With GGA-PBE, we obtain for LiAg<sub>3</sub>Ir<sub>2</sub>O<sub>6</sub> (C2/m) (uniaxial [010] strain of -1%) an average volume per atom of 13.0 Å^3/atom. In experiments on unstrained LiAg3Ir2O6 (C2/m), the volume is 12.60 Å³/atom (298 K, diffraction).

Calculations on VW3Ge4Si4 (Imm2) (at 5 GPa) with SevenNet-0 (machine-learned potential) yield an average volume per atom of 14.0 Å^3/atom.